Calculated properties

Crystal  Symmetry  System  experimental value  Method  Remark  Result
gamma-GaSe  R3m  -  band gap = 2.0 eV  DD-r²SCANH  -  computed widest gap near the Fermi level 2.228 eV; computed gap between filled and empty levels 2.228 eV
Na4LiI5  R-3m, no. 166  neutral vacancy on the I sublattice (V_I) (site 1 of 3), calculated in a cell of 30 atoms  -  HSE06  -  computed widest gap near the Fermi level 2.980 eV; computed gap between filled and empty levels 0.434 eV; net spin moment of the cell 1 μB; largest spin moment on one atom 0.032 μB
cadmium metastannate (CdSnO3)  P21/m, no. 11  In incorporated on the Sn sublattice (In_Sn), substituted fraction x = 1/6  undoped CdSnO3 (perovskite): band gap = 3.0 eV  r²SCAN0  doubtful  computed widest gap near the Fermi level 1.627 eV
Ge8SSe6Te  P1, no. 1  -  -  HSE06  -  computed widest gap near the Fermi level 0.369 eV; computed gap between filled and empty levels 0.369 eV
thallium hexachloroplatinate (Tl2PtCl6)  Fm-3m, no. 225  -  -  HSE06  -  computed widest gap near the Fermi level 3.032 eV; computed gap between filled and empty levels 3.032 eV
molybdenum pentafluoride (MoF5)  C2/c, no. 15  neutral vacancy on the F sublattice (V_F) (site 2 of 3), calculated in a cell of 36 atoms  -  PBEsol0  -  computed widest gap near the Fermi level 2.832 eV; computed gap between filled and empty levels 1.782 eV; net spin moment of the cell 7 μB; largest spin moment on one atom 1.125 μB
Cs2CoSiO4  Cmc21, no. 36  B incorporated on the Si sublattice (B_Si), substituted fraction x = 1/4  -  HISS  doubtful  computed widest gap near the Fermi level 3.526 eV
HgGaAlS3Se  P1, no. 1  -  -  WC  -  computed widest gap near the Fermi level 1.551 eV; computed gap between filled and empty levels 1.551 eV
Ag2RuBr6  -  two-dimensional (2D) nanosheet  -  PBEsol  -  computed widest gap near the Fermi level 1.456 eV; computed gap between filled and empty levels 0.000 eV
Si2C3  Cm, no. 8  F incorporated on the C sublattice (F_C) (site 6 of 6), substituted fraction x = 1/30  -  DSH  -  computed widest gap near the Fermi level 1.252 eV; computed gap between filled and empty levels 1.252 eV; net spin moment of the cell 1 μB; largest spin moment on one atom 0.379 μB
Ca3MgO4  P4/mmm, no. 123  N incorporated on the O sublattice (N_O) (next to 6 Ca), substituted fraction x = 1/16  -  B3LYP  -  computed widest gap near the Fermi level 2.828 eV; computed gap between filled and empty levels 2.322 eV; net spin moment of the cell 1 μB; largest spin moment on one atom 0.546 μB
CsCu3O2  P-3m1, no. 164  -  -  RS-DDH  -  computed widest gap near the Fermi level 3.408 eV; computed gap between filled and empty levels 3.408 eV
Mg3Sn2ZnO6  Pm  Pb substituting for Sn (site 1 of 2), 1 in 4  -  DD-r²SCANH  -  computed widest gap near the Fermi level 3.510 eV; computed gap between filled and empty levels 3.510 eV
Ag3VS3Se  R3m, no. 160  -  -  DD-RSH-CAM  -  computed widest gap near the Fermi level 2.452 eV; computed gap between filled and empty levels 2.452 eV
InGaAl4As6  Pm, no. 6  -  -  HSE06  -  computed widest gap near the Fermi level 1.844 eV; computed gap between filled and empty levels 1.844 eV
NbW2ReSe8  Imm2, no. 44  neutral Re antisite on the W site (Re_W), calculated in a cell of 24 atoms  -  HSE06+D3(BJ)  -  computed widest gap near the Fermi level 0.735 eV; computed gap between filled and empty levels 0.000 eV
K4RuN6O12  R-3, no. 148  neutral vacancy on the K sublattice (V_K) (site 1 of 2), calculated in a cell of 46 atoms  -  revTPSS  -  computed widest gap near the Fermi level 2.535 eV; computed gap between filled and empty levels 0.000 eV
LiSr2SiO4F  P21/m, no. 11  -  -  B1WC  -  computed widest gap near the Fermi level 6.411 eV; computed gap between filled and empty levels 6.411 eV
Ga2Al2As3Sb  P3m1, no. 156  Be incorporated on the Al sublattice (Be_Al) (site 2 of 2), substituted fraction x = 1/8  -  r²SCAN  -  computed widest gap near the Fermi level 0.581 eV; computed gap between filled and empty levels 0.000 eV
GaSF  -  two-dimensional (2D) nanosheet  -  WC  -  computed widest gap near the Fermi level 3.371 eV; computed gap between filled and empty levels 3.371 eV
wurtzite-derived beryllium silicon nitride  -  Rh incorporated on the Si sublattice (Rh_Si), substituted fraction x = 1/8  -  DSH  doubtful  computed widest gap near the Fermi level 2.971 eV
Bi3InS6  Cm, no. 8  Se incorporated on the S sublattice (Se_S) (site 3 of 6), substituted fraction x = 1/18  -  LDA  -  computed widest gap near the Fermi level 0.763 eV; computed gap between filled and empty levels 0.763 eV
BaMgLaRuO6  I-4, no. 82  -  -  sX-LDA  not the ground state  computed widest gap near the Fermi level 2.771 eV; computed gap between filled and empty levels 2.771 eV; largest spin moment on one atom 2.405 μB
Ba2ThAg2Se5  C2/m, no. 12  Rb incorporated on the Ba sublattice (Rb_Ba), substituted fraction x = 1/6  -  HSE06  -  computed widest gap near the Fermi level 1.802 eV; computed gap between filled and empty levels 0.000 eV